Simulation summary

| Crystal | Symmetry | System | Functional | Remark | Result | expt. |
|---|---|---|---|---|---|---|
| Mn3WO6 | R-3 | -1.5% uniaxial strain along [11-20] | PBEsol+DMFT | not the ground state | maximum PM-phase persistent d-shell moment 4.826 μB; maximum short-time (τ = 0) d-shell moment 4.843 μB | - |
| sodium metathioantimonite (NaSbS2) | #12 | +3% biaxial strain parallel to (001) | HSE06@PBE | - | theoretical E_gap 0.9 eV | NaSbS2 (C2/c): optical gap 1.73 eV (at room temperature, by diffuse reflectance, on a powder) |
| Rb2MoOCl5 | I4mm | - | PBEsol+DMFT | - | maximum PM-phase persistent d-shell moment 0.928 μB; maximum short-time (τ = 0) d-shell moment 1.736 μB | - |
| Ta2ReS6 | Cm | - | r2SCAN+D3(BJ) | - | formation energy per atom -1.2 eV/atom | - |
| RhSn2 | #225 | - | MACE-MPA-0 (machine-learned potential) | without LO-TO splitting | ω_max(Γ) 145 cm⁻¹ | - |
| In4Ga2Te3Se3 | P3m1 | +2.4% biaxial strain in the (0001) plane | rev-vdW-DF2 | - | strain energy Es 6.947 meV per atom; mean in-plane normal stress in the tension-positive convention 1.522 GPa | - |
| borazine (BNH2) | - | - | LMBJ | - | electron effective mass m* 2.32 m₀ | - |
| In6N4PAs | P3m1 | +2% biaxial strain in the (0001) plane, other dimensions held | GGA-PBEsol | - | theoretical E_gap 0.0 eV | - |